DFT (r2SCAN) gives BiAlO3 (space group #167) a volume of 10.8 Å³/atom.

r²SCAN+rVV10 gives C4H8Br2CuN2O4 (space group #15) a volume of 11.0 Å³/atom. In experiments on it, the volume is 11.31 Å³/atom (150 K, diffraction).

DFT (r2SCAN) gives Sr3ZnSn2 (space group Pnma) a volume of 33.9 Å³/atom.

DFT (r2SCAN) predicts that HfFe4As2 (space group P42/mnm) has a volume of 13.9 Å³/atom.

r²SCAN+rVV10 gives CsPbI2Cl (space group #123) a volume of 44.5 Å³/atom.

r²SCAN+rVV10 gives K5H3Cl2 (space group #12) a volume of 25.6 Å³/atom.

r²SCAN+rVV10 predicts that TaSe4At (space group P-1) has a volume of 28.7 Å³/atom.

DFT (r2SCAN) gives Y2Ni2Ir5 (space group #166) a volume of 16.4 Å³/atom.

r²SCAN+rVV10 predicts that K4SI2 (space group #139) has a volume of 43.6 Å³/atom.

DFT (r2SCAN) predicts that LaCuMgS3 (space group #11) has a volume of 20.3 Å³/atom.

r²SCAN+rVV10 gives Rb2Mg2InBr7 (space group #139) a volume of 31.4 Å³/atom.

r²SCAN+rVV10 predicts that C26H31NO4 (space group #1) has a volume of 8.4 Å³/atom.

DFT (r2SCAN) gives NiZn7 (space group Fm-3m) a volume of 13.2 Å³/atom.

DFT (r2SCAN) predicts that Zr3PdPt2Zn2In (space group #38) has a volume of 18.1 Å³/atom.

DFT (r2SCAN) predicts that CaAg7Ga5 (space group #44) has a volume of 17.8 Å³/atom.

DFT (r2SCAN) gives Ti6BSe2 (space group #189) a volume of 14.7 Å³/atom.

DFT (r2SCAN) predicts that VNiPd6 (space group #123) has a volume of 14.3 Å³/atom.

DFT (r2SCAN) predicts that LaYGa6 (space group P-6m2) has a volume of 20.4 Å³/atom.

r²SCAN+rVV10 predicts that Sr4PCl5 (space group Immm) has a volume of 29.9 Å³/atom.

r²SCAN+rVV10 predicts that K3MnS3 (space group P21/c) has a volume of 27.0 Å³/atom.

DFT (r2SCAN) gives Ti3Co4Sn (space group P4/mmm) a volume of 13.7 Å³/atom.

DFT (r2SCAN) predicts that Mg2Pd5ZnSi2 (space group #127) has a volume of 15.4 Å³/atom.

r²SCAN+U+rVV10 gives TlCrSn2Cl8 (space group P-1) a volume of 26.4 Å³/atom.

r²SCAN+rVV10 gives Sr2Pd4AgBi3 (space group #115) a volume of 24.0 Å³/atom.

r²SCAN+U gives CaNiRhO4 (space group #15) a volume of 11.5 Å³/atom.

DFT (r2SCAN) predicts that LaNi3Pd2 (space group #191) has a volume of 16.0 Å³/atom.

DFT (r2SCAN) gives Y6AlSe3S2 (space group #12) a volume of 23.6 Å³/atom.

r²SCAN+rVV10 gives Ba2YAlS5 (space group #36) a volume of 26.0 Å³/atom.

DFT (r2SCAN) predicts that Na3YbSi2O7 (space group #176) has a volume of 13.3 Å³/atom.

DFT (r2SCAN) gives Sc2RuIn3 (space group #194) a volume of 20.6 Å³/atom.

DFT (r2SCAN) predicts that BaGePoO6 (space group #188) has a volume of 15.5 Å³/atom.

DFT (r2SCAN) predicts that TiTaWMo (space group #216) has a volume of 16.3 Å³/atom.